DFT results

Re4S5Te3 (Pm); vdW-DF-cx; density of states within about 0.4 eV of the Fermi level 0.341 states/eV per atom
rhombohedral Ti2MnCdO6 (R3, no. 146), -0.75% (0001) biaxial strain; DFT-PBE; volume 11.4 Å³ per atom
hexagonal Ni3Mn3SbP2 (P-6, no. 174), +2.4% (0001) biaxial strain; DFT-PBE; volume 12.9 Å³ per atom
tetragonal ZnNaSb (P4/nmm, no. 129); DFT-PBE (remark: doubtful: it includes the strain energy of another functional's geometry); energy of formation -0.30 eV per atom
hexagonal SbAgSn2Bi2 (P-6m2, no. 187); DFT-PBE; density 8.815 g/cm³; mean distance to the nearest neighbour 3.153 Å; lattice constant a 5.482 Å; lattice constant c 6.405 Å; mean distance from the Bi site to its 11 nearest neighbours 3.380 Å
B2 AlRh; DFT-PBEsol; density of states within about 0.2 eV of the Fermi level 0.270 states/eV per atom; mean Fermi velocity 5.689 10⁵ m/s
MgZn2O3 (I-4m2), -2.4% biaxial strain in the (001) plane; vdW-DF-C09; energy relative to the unstrained cell 4.725 meV/atom; mean in-plane stress, positive in tension -2.665 GPa
SrRuO3 (Cmcm); vdW-DF-C09; density of states within about 0.2 eV of the Fermi level 0.585 states/eV per atom; energy relative to the Imma structure 31.62 meV/atom
trigonal Zn3CdMg2O6 (P3m1, no. 156); DFT-PBE; bulk modulus 153 GPa
orthorhombic MgNa2Se2 (Ibam, no. 72), under uniaxial strain of +2.4% in the [001] direction; DFT-PBEsol; calculated smallest direct gap 2.071 eV
monoclinic Ni5CoIr2Si8 (Pm, no. 6), under uniaxial strain of -2% in the [010] direction; DFT (LDA); density of states within about 0.4 eV of the Fermi level 0.332 states/eV per atom
monoclinic ZrHfN (Pm, no. 6), -1.5% (001) biaxial strain; DFT-r2SCAN; volume 15.5 Å³ per atom
tetragonal ZrHfO4 (I41/a, no. 88); DFT-PBEsol; energy relative to the Pmmn structure -0.16 meV/atom
W3MoSe6Te2 (P3m1), +1.5% biaxial strain in the (0001) plane; rev-vdW-DF2; hole mass (harmonic mean over directions) 0.828 m_e
monoclinic TiNb2Ta2C5 (Cm, no. 8); DFT-PBE; lattice constant a 10.45 Å; lattice constant b 3.149 Å; lattice constant c 7.719 Å; density 9.848 g/cm³; mean distance to the nearest neighbour 2.201 Å; β of the conventional cell 119.5 °
cubic FeCo (Pm-3m, no. 221); DFT-PBE (remark: doubtful); mean Fermi velocity 3.603 10⁵ m/s
tetragonal SiTa (I-4m2, no. 119); DFT-PBE; energy of formation 0.15 eV per atom
orthorhombic TiHgO2Cl2 (Pmm2, no. 25); MACE-MPA-0+D3(BJ) (machine-learned potential); lowest optical phonon at the zone centre (negative if imaginary) -181.5 cm⁻¹
rhombohedral ZnMnO3 (R32, no. 155), -3% (0001) biaxial strain; DFT-PBEsol; volume 9.3 Å³ per atom
monoclinic InSc2Y3N6 (Cm, no. 8), -2.25% biaxial strain parallel to (010), zero out-of-plane strain; DFT-PBEsol; calculated band gap 0.49 eV
monoclinic Mo3WS5Se3 (Cm, no. 8), +0.75% (100) biaxial strain; PBE+D3(BJ); energy relative to the unstrained cell 1.644 meV/atom; mean in-plane stress, positive in tension 1.904 GPa
tetragonal TiCaO3 (P4mm, no. 99); SevenNet-l3i5+D3(BJ) (machine-learned potential); lowest optical phonon at the zone centre (negative if imaginary) 125.2 cm⁻¹
monoclinic Zr5CN4 (C2/m, no. 12), +1.6% biaxial strain parallel to (100), zero out-of-plane strain; DFT-PBEsol; density of states within about 0.2 eV of the Fermi level 0.309 states/eV per atom; energy relative to the unstrained cell 11.34 meV/atom; mean in-plane stress, positive in tension 9.302 GPa
CuPtMn2 (F-43m); WC (remark: not the ground state); calculated band gap 0.00 eV
In2Al2AsSb3 (Pmm2), +1.6% biaxial strain in the (100) plane, other dimensions held; DFT-PBEsol; lowest optical phonon at the zone centre (negative if imaginary) 38.96 cm⁻¹
Y2CrSn8 (P4/mmm); DFT-PBE; lattice constant a 4.714 Å; lattice constant c 12.59 Å
trigonal ZnMg2O3 (P3m1, no. 156), +0.8% (0001) biaxial strain; DFT (LDA); hole mass (harmonic mean over directions) 1.043 m_e; energy relative to the unstrained cell 0.771 meV/atom; mean in-plane stress, positive in tension 1.406 GPa
tetragonal Ti3Sr2BaO9 (P4/mmm, no. 123), +0.8% (001) biaxial strain; PET-OMat-S (machine-learned potential); energy relative to the unstrained cell 1.619 meV/atom; mean in-plane stress, positive in tension 2.538 GPa
tetragonal Pb2SSe (P4/nmm, no. 129), under uniaxial strain of -1.6% in the [001] direction; DFT-r2SCAN; calculated smallest direct gap 0.602 eV [experimental value: unstrained PbS0.5Se0.5 (alloy, Fm-3m): band gap 0.33 eV (300 K)]
orthorhombic SnZrPb2O6 (Amm2, no. 38), at 6 GPa; PBE0@PBE; calculated band gap 4.53 eV
monoclinic SnAlCu3Ag3 (Pm, no. 6), +3.6% (001) biaxial strain; MACE-MPA-0 (machine-learned potential); energy relative to the unstrained cell 7.501 meV/atom; mean in-plane stress, positive in tension 2.421 GPa
orthorhombic Co3Fe4Mn (Cmm2, no. 35), +0.75% (001) biaxial strain; DFT-PBE; longest distance from Fe to its first shell of neighbours 2.477 Å; strain normal to the (001) plane -0.532 %